Calculated properties

Ti (space group Im-3m), at 5 GPa
functional: MACE-MPA-0 (machine-learned potential)
volume: 16.2 Å³/atom
experiment: Ti (Im-3m) at ambient pressure: volume 17.68 Å³/atom (298 K, diffraction)

BiSb$_3$SeTe$_5$ (space group Cm), -3% (001) biaxial strain
functional: rev-vdW-DF2
remark: doubtful: it relaxed to a cell whose proportions differ from the given one's by over 8%
theoretical smallest direct gap: 0.173 eV

HgPbSe$_2$ (space group P3m1)
functional: PBE+D3(BJ)
theoretical smallest direct gap: 0.690 eV

BaTi2O5 (space group C2/m), -3% biaxial strain in the (001) plane
functional: r2SCAN
electron effective mass: 0.84 m_e

ordered W$_{0.75}$Mo$_{0.25}$SeTe (space group Pmm2)
functional: LDA
theoretical band gap: 0.68 eV

WTi$_3$O$_8$ (space group Cm), ε$_{biax}$ = -2.4% in the (001) plane, all other strains zero
functional: MACE-MPA-0 (machine-learned potential)
energy relative to the unstrained cell: 14.59 meV/atom
mean in-plane stress, positive in tension: -8.402 GPa

CdBr$_2$, freestanding sheet
functional: TPSS
ionization potential: 7.36 eV

TiPt$_3$S$_6$Se$_2$ (space group P3m1), -2.4% (0001) biaxial strain
functional: GFN1-xTB (tight binding)
volume: 16.7 Å³/atom